formula, symmetry, case, method, remark, result, lab value
Sr2NiO2Cl2, I4/mmm, no spin, DFT-LDA, -, density of states N(E) averaged over approximately E_F ± 0.4 eV 0.635 states/eV per atom, -
C8H6N2O2Te4, No. 2, "(010) biaxial strain, ε = +1%", r²SCAN+D3(BJ), -, calculated electronic band gap 0.0 eV, -
dibarium trisilicate (Ba2Si3O8), No. 4, "(001) biaxial strain, ε = -0.75%", DFT (PBEsol), -, electron band mass 0.45 m_0, -
Pb2MgZn3S6, Pm, -, PET-OMat-S (machine-learned potential), -, K_0 51 GPa, -
Ga2BPAs2, No. 44, -, PET-OMAD-S (machine-learned potential), -, Debye temperature Θ_D from the average sound velocity 411.5 K, -
Y3Tl, No. 221, -, r2SCAN meta-GGA, -, K_0 49 GPa, -
K3MgZn2As3O12, No. 5, -, DFT (PBEsol), -, V/N 17 Å³/atom, -
Y2CoMnCSi2, Cm, -3% uniaxial strain along [001], DFT (PBEsol), -, density of states N(E) averaged over approximately E_F ± 0.2 eV 0.415 states/eV per atom; energy difference ΔE with respect to the unstrained lattice 7.895 meV per atom; uniaxial stress (tension positive) -5.789 GPa, -
Rb2TiH5, No. 123, -, DFT (PBEsol), -, density of states N(E) averaged over approximately E_F ± 0.2 eV 0.372 states/eV per atom; spin polarization around the Fermi energy 97.02 %; maximum spin magnetic moment on a single atom 0.648 Bohr magnetons, -
Ni2Cu4Al, No. 160, "(0001) biaxial strain, ε = -1.6%", HSE06 hybrid DFT, -, total magnetic moment per atom 0.2 μ_B/atom, -
ordered Rb0.5K0.5P3, No. 125, -, HSE06 hybrid DFT, -, E_form 0.1 eV per atom, -
MgNbOsAl, No. 216, -, DFT-LDA, doubtful: the gap is so narrow that the bands may be inverted, hole eff. mass (directional harmonic avg.) 0.502 m_0, -
bismuth orthophosphate (BiPO4), No. 141, -, MACE-MPA-0 (machine-learned potential), -, E_form -2.1 eV per atom, "BiPO4 (monoclinic, P21/c): formation enthalpy -1173 kJ/mol"
NaBrF6, No. 166, -, TASK, -, hole eff. mass (directional harmonic avg.) 1.821 m_0, -
MnPt5Ga4, No. 123, -, DFT (PBEsol), -, K_0 191 GPa, -
lead hafnium oxide (PbHfO3), No. 46, applied [001]–[010] shear of +3%, HSE06 hybrid DFT, -, average distance from each atom to its closest neighbor 2.112 Å; min. O–1NN distance 2.016 Å; longest O bond length in the first coordination shell 2.509 Å, -
B2AsBi, No. 160, -, M08-HX, doubtful, calculated electronic band gap 2.6 eV, -
AuNi2VS4, P-42m, -, HSE06 hybrid DFT, -, maximum spin magnetic moment on a single atom 0.913 Bohr magnetons, -
MoPd5, No. 65, -, RPA@r²SCAN, -, E_form -0.1 eV per atom, -
Sc2Si4O11, P-1, at 1.5 GPa, PET-MAD-S 1.6+D3(BJ) (machine-learned potential), -, V/N 14 Å³/atom, -
Hf3Zn5, No. 47, -, OFR2, -, density of states N(E) averaged over approximately E_F ± 0.2 eV 0.616 states/eV per atom, -
C2H8IN, C2/m, -, r²SCAN+D4, -, V/N 11 Å³/atom, -
ditantalum pentoxide (Ta2O5), No. 12, 6 GPa, DFT (PBEsol), -, V/N 13 Å³/atom, Ta2O5 (Pmmm) at ambient pressure: volume 12.73 Å³/atom (diffraction)
HfIr6Sn, No. 123, -, DFT (PBEsol), -, ρ_calc 19.86 g/cm^3; average distance from each atom to its closest neighbor 2.767 Å; lattice parameter a 3.932 Å; c-axis length 7.845 Å; mean Ir-site bond distance (CN = 12) 2.778 Å, -